{"compound": "Cd4SeS3", "space_group": "Pm-3m", "method": "DFT-HSE06", "volume [Å³ per atom]": 21.0}
{"compound": "B2OS2", "space_group": "P-3m1", "method": "r²SCAN+D4", "volume [Å³ per atom]": 13.0}
{"compound": "BaSr2Hf6N9", "space_group": "P-3m1", "method": "DFT-r2SCAN", "volume [Å³ per atom]": 13.6}
{"compound": "RbTlGa2Te3", "space_group": "C2/m", "method": "r²SCAN+rVV10", "volume [Å³ per atom]": 35.2}
{"compound": "SiSeS", "space_group": "P2_1/c", "method": "vdW-DF-cx", "volume [Å³ per atom]": 24.6}
{"compound": "GeOS", "space_group": "I212121", "method": "DFT-r2SCAN", "volume [Å³ per atom]": 20.2}
{"compound": "Li2Ti3Pd2AuInAl2", "space_group": "P3m1", "method": "B3LYP", "volume [Å³ per atom]": 16.4}
{"compound": "MgBe13Te14", "space_group": "P3", "method": "DFT-r2SCAN", "volume [Å³ per atom]": 23.4}
{"compound": "La2Th3O9", "space_group": "I-4m2", "method": "DFT-HSE06", "volume [Å³ per atom]": 15.9}
{"compound": "Ag2SiO3", "space_group": "P21/c", "method": "DFT-r2SCAN", "volume [Å³ per atom]": 13.4, "measured": "Ag2SiO3 (P212121): volume 13.35 Å³/atom (diffraction)"}
{"compound": "Hf3Nb5Cu3", "space_group": "I4mm", "method": "DFT-r2SCAN", "volume [Å³ per atom]": 17.3}
{"compound": "Cd2AsP", "space_group": "P2_12_12_1", "method": "DFT-r2SCAN", "volume [Å³ per atom]": 22.8}
{"compound": "Ag3NbSe4", "space_group": "P-43m", "method": "r²SCAN+rVV10", "volume [Å³ per atom]": 28.7}
{"compound": "LuBi3O6", "space_group": "R3", "method": "DFT-r2SCAN", "volume [Å³ per atom]": 15.7}
{"compound": "WRe6Ir", "space_group": "P-6m2", "method": "DFT-r2SCAN", "volume [Å³ per atom]": 14.8}
{"compound": "LaPtTe", "space_group": "Pnma", "method": "DFT-r2SCAN", "volume [Å³ per atom]": 26.6}
{"compound": "FeNiAs6", "space_group": "C2/m", "method": "DFT-r2SCAN", "volume [Å³ per atom]": 17.5}
{"compound": "Li2In3Si2As", "space_group": "Imm2", "method": "DFT-r2SCAN", "volume [Å³ per atom]": 22.4}
{"compound": "CdZnP4", "space_group": "Pna2_1", "method": "HSEsol", "volume [Å³ per atom]": 21.2}
{"compound": "MgZn4O5", "space_group": "P2_1", "method": "DFT-r2SCAN", "volume [Å³ per atom]": 11.8}
{"compound": "Li2AlBS4", "space_group": "I-4", "method": "DFT-r2SCAN", "volume [Å³ per atom]": 17.4}
{"compound": "Ge3Te5", "space_group": "R-3m", "method": "r²SCAN+rVV10", "volume [Å³ per atom]": 27.0}
{"compound": "NdO", "space_group": "Fm-3m", "method": "DFT-r2SCAN", "volume [Å³ per atom]": 15.9}
{"compound": "Sr4SnTe5", "space_group": "C2/m", "method": "r²SCAN+rVV10", "volume [Å³ per atom]": 36.2}